DFT results

Formula; Symmetry; experimental value; Theory; Remark; Mean atomic volume [Å^3/atom]
cubic La1 P12 Ru4; Im-3, no. 204; -; DFT-PBEsol; -; 15.2
orthorhombic Ga2 S5 Sn2; Pna2₁, no. 33; volume = 23.33 Å³/atom (diffraction); DFT (r2SCAN); -; 24.2
alpha-niobium dioxide; I4₁/a, no. 88; volume = 11.68 Å³/atom (diffraction); vdW-DF-cx; -; 11.7
triclinic Nb2 S11 Tl4; P-1, no. 2; volume = 25.44 Å³/atom (diffraction); PBE+D3; D3 may have made this false; 26.3
tetragonal WSi2; I4/mmm; volume = 13.48 Å³/atom (diffraction); PET-MAD (a learned potential that was trained on r²SCAN), at its own relaxed structure and not DFT's; -; 13.3
orthorhombic potassium cyanide; Pmmn, no. 59; -; optB88-vdW; -; 22.0
niobium tin carbide MAX phase; -; -; r²SCAN+D4; -; 15.8
trigonal cesium antimony bromide; P-3m1, no. 164; volume = 37.80 Å³/atom (diffraction); r²SCAN+D3; -; 37.2
B2 ScPd; -; volume = 17.69 Å³/atom (diffraction); r²SCAN+D3; -; 17.5
bismoclite (bismuth oxychloride); -; volume = 18.52 Å³/atom (diffraction); SCAN; -; 18.9
ZnSc2S4; Fd-3m; -; revPBE; -; 21.4
monoclinic manganese tetraboride; P2₁/c, no. 14; MnB4 (C2/m): volume = 7.33 Å³/atom (diffraction); r²SCAN, at 300 K with vibrations; -; 7.3
monoclinic Bi1 O8 Se2 V1; P2₁/c, no. 14; volume = 13.71 Å³/atom (293 K, diffraction); hybrid DFT (HSE06); it relaxed far from the starting structure; 14.5
NaCaB5O6(OH)6·5H2O; P-1; volume = 8.61 Å³/atom (diffraction); DFT-PBE; -; 8.8
orthorhombic indium(III) telluride; Imm2, no. 44; In2Te3 (F-43m): volume = 35.18 Å³/atom (diffraction); DFT-PBE; -; 38.2
orthorhombic Cu2 S4 Sn1 Tl2; Ibam, no. 72; volume = 22.58 Å³/atom (175 K, diffraction); HSEsol; -; 22.2
zinc-blende gallium arsenide; -; volume = 22.59 Å³/atom (diffraction); RPBE; -; 24.4
kesterite Cu2ZnGeS4; I-4; -; r²SCAN0; -; 18.6
monoclinic Ge1 P4 Rb4 S12; C2/c, no. 15; volume = 27.35 Å³/atom (293 K, diffraction); PBE0; -; 30.1
antifluorite sodium sulfide; Fm-3m, no. 225; volume = 23.39 Å³/atom (diffraction); PET-OMATPES (a learned potential that was trained on r²SCAN), at its own relaxed structure and not DFT's; -; 22.9
tetragonal trinickel phosphide; -; volume = 10.98 Å³/atom (diffraction); vdW-DF3-opt2; -; 10.8
natalyite (NaVSi₂O₆); -; volume = 10.67 Å³/atom (diffraction); hybrid DFT (HSE06); -; 10.7
perovskite potassium magnesium fluoride; -; volume = 12.67 Å³/atom (diffraction); HSEsol; -; 12.4
tetragonal Al1 Ge1 Nd1; I4₁md, no. 109; -; r²SCAN+rVV10; -; 22.0
monoclinic gallium tribromide; P2₁/c, no. 14; volume = 32.76 Å³/atom (diffraction); HSEsol; -; 34.9
monoclinic B2 O10 Pb4 S1; P2₁/c, no. 14; volume = 14.55 Å³/atom (294 K, diffraction); MS2; -; 14.6
cubic barium titanate; Pm-3m, no. 221; volume = 12.87 Å³/atom (diffraction); r²SCAN+D4; -; 12.7
orthorhombic osmium sesquisilicide; Pbcn, no. 60; volume = 13.74 Å³/atom (diffraction); hybrid DFT (HSE06); -; 13.8
rock-salt lanthanum monoselenide; -; volume = 27.60 Å³/atom (diffraction); rev-vdW-DF2; -; 28.0
heazlewoodite (nickel subsulfide); -; volume = 13.50 Å³/atom (diffraction); MS2; -; 13.1
orthorhombic ferrous sulfate; Pnma, no. 62; volume = 11.81 Å³/atom (293 K, diffraction); vdW-DF3-opt2; -; 11.8
LiMnPO4; Pnma; volume = 10.81 Å³/atom (diffraction); DFT (LDA); -; 10.1